Computed values

FeB-type TiSi [Pnma], +1% uniaxial strain along [100] by PBE => volume 15.0 Å³ per atom
Al9NbTaTi [Fmm2, No. 42] by PBEsol => volume 15.7 Å³ per atom
Ge9Si [R3m, No. 160], -1% equibiaxial strain in (0001) by PBE => volume 23.3 Å³ per atom
CuPt-ordered AsIn2Sb [R3m, No. 160], -0.75% equibiaxial strain in (10-10) by PBEsol => volume 31.1 Å³ per atom
Al2LaLuO6 [I-42m, No. 121], +1.5% equibiaxial strain in (001) by PET-OMat-S (machine-learned potential) => volume 10.8 Å³ per atom
Al2GaNSb2 [P3m1, No. 156] by PBE => volume 23.1 Å³ per atom
Li2NbO6Ta [R3, No. 146], -1.5% equibiaxial strain in (0001) by PBE => volume 11.2 Å³ per atom
SeSn3Te2 [P-3m1, No. 164], 8 GPa by r2SCAN => volume 26.8 Å³ per atom
AsMo [I41md, No. 109], +0.5% equibiaxial strain in (001) by PET-OMAD-S (machine-learned potential) => volume 15.9 Å³ per atom
Cl5La2Na2Sb [I4/mmm, No. 139], 6 GPa by SevenNet-l3i5+D3(BJ) (machine-learned potential) => volume 28.1 Å³ per atom
Al5InN6 [Cm, No. 8], +2.4% equibiaxial strain in (100) by PBEsol => volume 11.5 Å³ per atom
GeHfO4 [Cmmm, No. 65] by SevenNet-l3i5 (machine-learned potential) => volume 11.2 Å³ per atom [observed: GeHfO4 (I41/a): volume 10.34 Å³/atom (diffraction)]
Cd2Hg2S3Se [P3m1, No. 156], +1% equibiaxial strain in (10-10) by PET-OMat-S (machine-learned potential) => volume 27.8 Å³ per atom
Ba2CoWO6 [Fm-3m], -1.5% biaxial strain in the (001) plane by PBEsol => volume 12.8 Å³ per atom [observed: unstrained Ba2CoWO6 (Fm-3m): volume 13.30 Å³/atom (diffraction)]
GaHF [F-43m], at 12 GPa by PBEsol => volume 10.1 Å³ per atom
Ag3Cu3Sn2 [P4mm, No. 99] by PET-OMAD-S (machine-learned potential) => volume 16.3 Å³ per atom